1. β-HfNCl: GGA-PBE calculated E_g^dir 2.50 eV [experiment: smallest direct gap 4.0 eV (powder, optical spectroscopy)]